DFT results

| Compound | Symmetry | System | Theory | Remark | Result | observed |
|---|---|---|---|---|---|---|
| trigonal MgCdS2 | P3m1, trigonal | - | HSE06@PBE | - | calculated energy band gap 2.92 eV | - |
| rutile (TiO2) | - | (1 0 1)-oriented surface, 9.9 Å slab | r²SCAN | - | surface energy γ 1.21 J/m² | TiO2 (rutile, P42/mnm): mean surface energy = 2.2 J/m² (anhydrous surface) |
| trigonal CaAl2Si2(11-20) surface | P-3m1, trigonal | 8.3 Å slab | PBEsol+D3 | - | ionization potential 3.89 eV | - |
| orthorhombic BiPO4(1 0 0) surface | Cmcm, orthorhombic | 10.5 Å slab | LDA | - | electron affinity χ 4.72 eV | - |
| trigonal CoPt3Cu2 | P3m1, trigonal | - | LDA | doubtful: it includes the strain energy of another functional's geometry | E_form -0.02 eV per atom | - |
| Pt2Mo-type VNi2(0 1 0) surface | Immm, orthorhombic | 7.0 Å slab | PBEsol | - | surface energy γ 3.21 J/m² | - |
| monoclinic Ta2Nb4AsP5 | Cm, monoclinic | - | r²SCAN | - | unit-cell parameter a 11.96 Å; lattice parameter b 3.343 Å; lattice parameter c 10.09 Å | - |
| KLaSiS4 | P21/m | - | r²SCAN | - | unit-cell parameter a 6.611 Å; lattice parameter b 6.616 Å; lattice parameter c 8.712 Å | - |
| trigonal GeSi15 | P3m1, trigonal | boron substitutional on silicon (B_Si) (site 1 of 15), on 1 of 45 sublattice sites | PET-OMat-S (machine-learned potential) | - | substitution energy 0.65 eV | - |
| InCl | Cmcm | (001) surface, 11.3 Å film | PBEsol | - | electron affinity χ 3.39 eV | - |
| beta-NiS(11-20) surface | - | 4.7 Å slab | PBEsol | - | DOS within ~0.2 eV of EF 0.750 states/eV per atom | - |
| alpha-quartz GeO2(0001) surface | P3_221, trigonal | 5.7 Å slab | MACE-MPA-0 (machine-learned potential) | - | surface energy γ 1.52 J/m² | - |
| orthorhombic BN | Fmm2, orthorhombic | sheet, thickness of 4 layers | LDA | - | calculated minimum vertical band gap 3.920 eV | BN (hexagonal layered, P63/mmc): smallest direct gap = 6.36 eV (film, 300 K, photocurrent excitation spectroscopy) |
| Si6GeC5 | P31m | neutral C-on-Si antisite (site 1 of 3), 36-atom cell, from the pure elements | MS2 | doubtful: it includes the strain energy of another functional's geometry | defect formation enthalpy ΔHf 4.20 eV | - |
| tetragonal Hf2CoCu | P4/mmm, tetragonal | neutral hafnium vacancy defect (Vac_Hf), supercell of 32 atoms | PBEsol | - | mean radial displacement of the defect's first coordination shell (positive outward) 0.142 Å; largest displacement of a host atom 0.263 Å | - |
| 1T-HfS2 | P-3m1 | sheet, 4 layers | HSE06@PBE | - | calculated energy band gap 1.98 eV | bulk HfS2 (1T layered, P-3m1): band gap = 2.0 eV |